We ran hybrid DFT (HSE06) on hexagonal TlAs4O6Br [P6/mmm] and found that its calculated band gap is 4.28 eV.

In the lab, BaHfN2 (P4/nmm) shows a band gap of 2.17 eV (polycrystal, optical absorption edge). We ran hybrid DFT (HSE06) on hexagonal barium hafnium nitride BaHfN2 [P63/mmc] and found that its calculated band gap is 0.59 eV.